First-principles data

SiGe₃C (Imm2)
functional: MACE-MPA-0 (machine-learned potential)
remark: without LO-TO splitting
highest optical phonon frequency at Γ: 480 1/cm

cubic Laves phase UIr₂
functional: PET-OMat-S (machine-learned potential)
remark: without LO-TO splitting
highest optical phonon frequency at Γ: 245 1/cm

Cu₅Co₃Ni₆ intermetallic (Cm)
functional: PET-OMat-S (machine-learned potential)
remark: without LO-TO splitting
highest optical phonon frequency at Γ: 288 1/cm

Hf₂AuAg intermetallic (Pmma)
functional: PET-OMAD-S (machine-learned potential)
remark: without LO-TO splitting
highest optical phonon frequency at Γ: 163 1/cm

ruthenium cobalt silicide RuCo₂Si₄ (R3̄m)
functional: MACE-MPA-0 (machine-learned potential)
remark: without LO-TO splitting
highest optical phonon frequency at Γ: 396 1/cm

Ca₂Hf₂S₃O₃ (Fmm2)
functional: PET-OMat-S (machine-learned potential)
remark: without LO-TO splitting
highest optical phonon frequency at Γ: 710 1/cm

Zr4N2O5 (I4cm)
functional: HSE06
remark: without LO-TO splitting
highest optical phonon frequency at Γ: 776 1/cm

La₄TiTeSe₂ (I4/mmm)
functional: SevenNet-0 (machine-learned potential)
remark: without LO-TO splitting
highest optical phonon frequency at Γ: 157 1/cm

MnNbRh₂ intermetallic (P4/mmm)
functional: SevenNet-l3i5 (machine-learned potential)
remark: doubtful: it relaxed to a cell whose proportions differ from the given one's by over 8%; without LO-TO splitting
highest optical phonon frequency at Γ: 304 1/cm

lithium tantalum oxide LiTaO₃ (P4/mbm)
functional: PBEsol
remark: without LO-TO splitting
highest optical phonon frequency at Γ: 898 1/cm

coronene (C₂₄H₁₂), under 3 GPa
functional: HSE06+D3(BJ)
remark: without LO-TO splitting
highest optical phonon frequency at Γ: 3287 1/cm

hafnium zirconium vanadium oxide Hf₂ZrVO₈ (P4̄2m)
functional: PET-OMat-S (machine-learned potential)
remark: without LO-TO splitting
highest optical phonon frequency at Γ: 680 1/cm

ScSeCl (Pmmn)
functional: MACE-MPA-0+D3(BJ) (machine-learned potential)
remark: without LO-TO splitting
highest optical phonon frequency at Γ: 309 1/cm

ordered BaSrSi₀.₅Ge₀.₅ (P4̄m2)
functional: PET-MAD-S 1.6 (machine-learned potential)
remark: without LO-TO splitting
highest optical phonon frequency at Γ: 200 1/cm

alpha-NbO2 (I41/a), +1.2% shear strain between [001] and [110]
functional: HSE06
remark: without LO-TO splitting
highest optical phonon frequency at Γ: 834 1/cm

RuPt₄Zn intermetallic (P4/mmm)
functional: PBEsol
remark: without LO-TO splitting
highest optical phonon frequency at Γ: 227 1/cm

Sc₂Ge₂Se₇ (C2/m)
functional: MACE-MPA-0 (machine-learned potential)
remark: without LO-TO splitting
highest optical phonon frequency at Γ: 207 1/cm

W2GaC (R-3m)
functional: HSE06
remark: without LO-TO splitting
highest optical phonon frequency at Γ: 696 1/cm

B2 TiAu (Pm3̄m)
functional: LDA
remark: doubtful; without LO-TO splitting
highest optical phonon frequency at Γ: 149 1/cm

titanium scandium nitride Ti₆Sc₂N (P3̄m1)
functional: HSE06
remark: without LO-TO splitting
highest optical phonon frequency at Γ: 583 1/cm

ordered Sc₀.₆In₀.₂Al₀.₂N (R3m)
functional: PET-MAD-S 1.6 (machine-learned potential)
remark: without LO-TO splitting
highest optical phonon frequency at Γ: 726 1/cm

Ga₂Al₅As₄Bi₃ (R3m)
functional: PET-OMAD-S (machine-learned potential)
remark: without LO-TO splitting
highest optical phonon frequency at Γ: 352 1/cm

CrSi2 (Fddd)
functional: PBEsol
remark: without LO-TO splitting
highest optical phonon frequency at Γ: 506 1/cm
lab value: CrSi2 (P6222): highest zone-centre phonon = 456 cm⁻¹ (the highest Raman-active mode, at 295 K, by Raman spectroscopy, on a single crystal)

tantalum silicide Ta₈Si (I4/mmm)
functional: PBEsol
remark: without LO-TO splitting
highest optical phonon frequency at Γ: 305 1/cm